In the lab, SrSe (Fm-3m) shows an optical gap of 3.73 eV (NaCl type, 300 K, absorption edge). HSE06@PBE predicts that rock-salt strontium monoselenide has a theoretical band gap Eg of 3.2 eV.

MACE-MPA-0 (machine-learned potential) predicts that K2SbNbO6 (Fm-3m) has a B0 of 149 GPa.

revPBE gives delta-tungsten mononitride (P-6m2) (+0.8% biaxial strain in the (0001) plane) a theoretical band gap Eg of 0.0 eV.

MACE-MPA-0 (machine-learned potential) gives MgCd2Zn2O5 (R3m) an elastic stiffness c44 of 18.60 GPa.

In experiments on Hg2TeO3 (Pma2), a = 10.576, b = 5.958, c = 3.749 Å (diffraction, on the paper's own axes). In experiments on Hg2TeO3 (magnolite, Pma2) at ambient pressure, the density is 8.108 g/cm³ (calculated from X-ray cell). r²SCAN+D3(BJ) gives mercurous tellurite (Hg2TeO3) (Pma2) (at 1 GPa) a lattice parameter along the a axis of 11.19 Å, a lattice parameter b of 5.811 Å, a lattice parameter c of 3.454 Å, a crystallographic density Dx of 8.529 g cm⁻³, a mean distance to the closest neighbouring atom of 1.999 Å and a shortest O nearest-neighbour distance of 1.870 Å.

DFT-PBEsol gives Pb2TiSnO6 (P4mm) (+1.2% biaxial strain in the (110) plane) a hole effective mass (harmonic mean over directions) of 0.666 m_0, a ΔE vs. the undeformed cell of 2.354 meV atom⁻¹ and an average in-plane stress (σxx + σyy)/2 (tensile > 0) of 2.665 GPa.

DFT-PBE predicts that GaAl6P7 (R3m) (on the lattice of GaAl6As7) has a conduction-band effective mass of 0.14 m_0.

TPSS gives Co2PAsSe6 (Cm) (remark: doubtful: it includes the strain energy of another functional's geometry) an E_f of -0.2 eV/atom.

MACE-MPA-0 (machine-learned potential) predicts that Mn4O3S3 (R32) (+1.5% biaxial strain in the (0001) plane) has a ΔE vs. the undeformed cell of 2.807 meV atom⁻¹ and an average in-plane stress (σxx + σyy)/2 (tensile > 0) of 1.928 GPa.

DFT-r2SCAN gives AlNbO4 (P-4m2) (remark: doubtful) a hole effective mass (harmonic mean over directions) of 1.052 m_0.

PET-MAD-S 1.6 (machine-learned potential) gives Pb3Ge5 (C222) an E_f of 0.3 eV/atom.

In experiments on MnZn3 (α), the ordered moment is 2.5 μB (for Mn, neutron diffraction). DFT-PBEsol gives MnZn3 (Pm-3m) (remark: not the ground state) a D(E) averaged from about 0.2 eV below to about 0.2 eV above EF of 0.554 states/eV per atom, a mean Fermi velocity ⟨vF⟩ of 4.770 10⁵ m/s, a spin polarisation of the electronic states near the Fermi level of -15.94 % and a largest atomic spin magnetic moment of 2.630 Bohr magnetons.

DFT-PBE gives Co3NiSi8 (Pm-3m) (-4.5% biaxial strain in the (110) plane) a crystallographic density Dx of 5.228 g cm⁻³, a mean distance to the closest neighbouring atom of 2.245 Å, a shortest Co nearest-neighbour distance of 2.243 Å, a d_max from Co to its first coordination shell of 2.316 Å and an out-of-plane strain normal to (110) of 3.513 %.

DFT-PBE predicts that Ni6GeSi (P4/mmm) (-3% biaxial strain in the (001) plane, other dimensions held) has a ΔE vs. the undeformed cell of 31.97 meV atom⁻¹ and an average in-plane stress (σxx + σyy)/2 (tensile > 0) of -16.10 GPa.

DFT (LDA) predicts that zirconium(IV) selenide (ZrSe2) (P-3m1) has a volume of 24 A^3/atom.

DFT-PBE predicts that W4SeS7 (Cm) (-3.6% biaxial strain in the (100) plane) has a theoretical direct band gap of 1.222 eV.